First-principles data

At the r2SCAN+D4 level, monoclinic sodium iridate (Na2IrO3) (C2/m) (remark: without LO-TO splitting) shows a highest zone-center phonon of 578 cm⁻¹. Experiment gives SiP2O7 (Pa-3) a highest zone-centre phonon of 1234 cm⁻¹ (cubic, polycrystal, Ag mode, Raman spectroscopy). According to r2SCAN, harmonic, cubic silicon diphosphate (Pa-3) (remark: without LO-TO splitting) has a highest zone-center phonon of 1362 cm⁻¹. In the lab, CdTe (F-43m) shows a highest zone-centre phonon of 141 cm⁻¹ (Raman scattering). According to r2SCAN+rVV10, zinc-blende cadmium(II) telluride (F-43m) (remark: without LO-TO splitting) has a highest zone-center phonon of 140 cm⁻¹. In experiments on Sb2Te3 (R-3m), the highest zone-centre phonon is 165 cm⁻¹ (rhombohedral, Raman spectroscopy). According to DFT-HSE06, rhombohedral antimony tritelluride (remark: without LO-TO splitting) has a highest zone-center phonon of 178 cm⁻¹. As measured, YVO4 (I41/amd) has a highest zone-centre phonon of 891 cm⁻¹ (powder, FT-Raman). At the PBE+D3 level, zircon-type yttrium vanadate (remark: without LO-TO splitting) shows a highest zone-center phonon of 892 cm⁻¹. Experiment gives CuGaO2 (R-3m) a highest zone-centre phonon of 729 cm⁻¹ (rhombohedral delafossite, Raman spectroscopy). At the AM05 level, delafossite copper(I) gallium oxide (remark: without LO-TO splitting) shows a highest zone-center phonon of 702 cm⁻¹. Measurements on K3SbS4 (Cmc21) find a highest zone-centre phonon of 390 cm⁻¹ (powder, Raman). At the r2SCAN0 level, orthorhombic potassium tetrathioantimonate (remark: without LO-TO splitting) shows a highest zone-center phonon of 397 cm⁻¹. At the vdW-DF-cx level, skutterudite cobalt triarsenide (remark: without LO-TO splitting) shows a highest zone-center phonon of 322 cm⁻¹. At the PBE+U level, RbFeMo2O8 (P-3m1) (remark: without LO-TO splitting) shows a highest zone-center phonon of 943 cm⁻¹. In the lab, BP (F-43m) shows a highest zone-centre phonon of 794 cm⁻¹ (zinc blende, 300 K, Raman scattering). At the r2SCAN-L level, cubic boron monophosphide (remark: without LO-TO splitting) shows a highest zone-center phonon of 802 cm⁻¹. In experiments on FeSb2O4 (P42/mbc), the highest zone-centre phonon is 709 cm⁻¹ (polarised Raman). According to revPBE, schafarzikite (FeSb2O4) (remark: without LO-TO splitting) has a highest zone-center phonon of 669 cm⁻¹. Experiment gives ZnSe (F-43m) a highest zone-centre phonon of 205 cm⁻¹ (zinc blende, powder, 300 K, Raman scattering). At the vdW-DF3-opt2 level, cubic zinc(II) selenide (remark: without LO-TO splitting) shows a highest zone-center phonon of 202 cm⁻¹. Measurements on ZnFe2O4 (Fd-3m) find a highest zone-centre phonon of 647 cm⁻¹ (spinel, 300 K, Raman spectroscopy). At the vdW-DF2 level, normal spinel ZFO (remark: without LO-TO splitting) shows a highest zone-center phonon of 570 cm⁻¹. In experiments on TiS3 (P21/m), the highest zone-centre phonon is 559 cm⁻¹ (Ag diatomic S-S stretch, Raman). According to BEEF-vdW, monoclinic titanium trisulphide (TiS3) (P2_1/m) (remark: without LO-TO splitting) has a highest zone-center phonon of 558 cm⁻¹. As measured, K2SO4 (Pnma) has a highest zone-centre phonon of 1146 cm⁻¹ (powder, Raman). At the DFT-PBEsol level, K2SO4 (Pnma) (remark: without LO-TO splitting) shows a highest zone-center phonon of 1141 cm⁻¹. Measurements on KBr (Fm-3m) find a highest zone-centre phonon of 115 cm⁻¹ (film, far-infrared transmission). According to vdW-DF2, rock-salt KBr (Fm-3m) (remark: without LO-TO splitting) has a highest zone-center phonon of 116 cm⁻¹.